## Cs2AcF5 (Pnma)
an estimate of Ce³⁺'s light (PBEsol ΔSCF and a learned potential's force constants) results
estimated ΔE_Stokes(Ce³⁺): 0.22 eV
estimated bandwidth of each component of the Ce³⁺ emission doublet at room temperature: 188 meV

## Ga₂Mg₂BaN₄ (No. 83)
an estimate of Ce³⁺'s light (PBEsol ΔSCF and a learned potential's force constants) results
estimated ΔE_Stokes(Ce³⁺): 0.10 eV
estimated bandwidth of each component of the Ce³⁺ emission doublet at room temperature: 132 meV

## SrBaCs₂I₆ (No. 14)
an estimate of Ce³⁺'s light (r2SCAN+U ΔSCF and a learned potential's force constants) results
estimated ΔE_Stokes(Ce³⁺): 0.11 eV
estimated bandwidth of each component of the Ce³⁺ emission doublet at room temperature: 127 meV

## YOBr (P4/nmm)
an estimate of Ce³⁺'s light (r2SCAN+U ΔSCF and a learned potential's force constants) results
estimated ΔE_Stokes(Ce³⁺): 0.15 eV
estimated bandwidth of each component of the Ce³⁺ emission doublet at room temperature: 159 meV

## YAlB2O6 (C2/c)
an estimate of Ce³⁺'s light (r2SCAN+U ΔSCF and a learned potential's force constants) results
estimated ΔE_Stokes(Ce³⁺): 0.20 eV
estimated bandwidth of each component of the Ce³⁺ emission doublet at room temperature: 193 meV

## Ca₃Li₄Si₂N₆ (No. 12)
an estimate of Ce³⁺'s light (r2SCAN+U ΔSCF and a learned potential's force constants) results
estimated ΔE_Stokes(Ce³⁺): 0.21 eV
estimated bandwidth of each component of the Ce³⁺ emission doublet at room temperature: 191 meV

## Al₃YSe₆ (No. 163)
an estimate of Ce³⁺'s light (r2SCAN+U ΔSCF and a learned potential's force constants) results
estimated ΔE_Stokes(Ce³⁺): 0.11 eV
estimated bandwidth of each component of the Ce³⁺ emission doublet at room temperature: 130 meV

## AlLaSrGeN₄ (No. 82)
an estimate of Ce³⁺'s light (PBEsol ΔSCF and a learned potential's force constants) results
estimated ΔE_Stokes(Ce³⁺): 0.18 eV
estimated bandwidth of each component of the Ce³⁺ emission doublet at room temperature: 171 meV

## Al₃YS₆ (No. 130)
an estimate of Ce³⁺'s light (r2SCAN+U ΔSCF and a learned potential's force constants) results
estimated ΔE_Stokes(Ce³⁺): 0.08 eV
estimated bandwidth of each component of the Ce³⁺ emission doublet at room temperature: 110 meV

## Gd10Lu3Sc3O24 (P-1)
an estimate of Ce³⁺'s light (r2SCAN+U ΔSCF and a learned potential's force constants) results
estimated ΔE_Stokes(Ce³⁺): 0.26 eV
estimated bandwidth of each component of the Ce³⁺ emission doublet at room temperature: 219 meV

## LuBa₂Si₂O₆F₃ (No. 123)
an estimate of Ce³⁺'s light (r2SCAN+U ΔSCF and a learned potential's force constants) results
estimated ΔE_Stokes(Ce³⁺): 0.10 eV
estimated bandwidth of each component of the Ce³⁺ emission doublet at room temperature: 133 meV

## SrCaBN2Cl (P21/m)
an estimate of Ce³⁺'s light (r2SCAN+U ΔSCF and a learned potential's force constants) results
estimated ΔE_Stokes(Ce³⁺): 0.48 eV
estimated bandwidth of each component of the Ce³⁺ emission doublet at room temperature: 292 meV

## Al₂MgCaLi₂N₄ (No. 2)
an estimate of Ce³⁺'s light (PBEsol ΔSCF and a learned potential's force constants) results
estimated ΔE_Stokes(Ce³⁺): 0.21 eV
estimated bandwidth of each component of the Ce³⁺ emission doublet at room temperature: 200 meV

## Al₂GaBaLiN₄ (No. 84)
an estimate of Ce³⁺'s light (r2SCAN+U ΔSCF and a learned potential's force constants) results
estimated ΔE_Stokes(Ce³⁺): 0.09 eV
estimated bandwidth of each component of the Ce³⁺ emission doublet at room temperature: 130 meV

## Li2SrO2 (P-3m1)
an estimate of Ce³⁺'s light (r2SCAN+U ΔSCF and a learned potential's force constants) results
estimated ΔE_Stokes(Ce³⁺): 0.32 eV
estimated bandwidth of each component of the Ce³⁺ emission doublet at room temperature: 232 meV

## witherite (barium carbonate)
an estimate of Ce³⁺'s light (r2SCAN+U ΔSCF and a learned potential's force constants) results
estimated ΔE_Stokes(Ce³⁺): 0.34 eV
estimated bandwidth of each component of the Ce³⁺ emission doublet at room temperature: 232 meV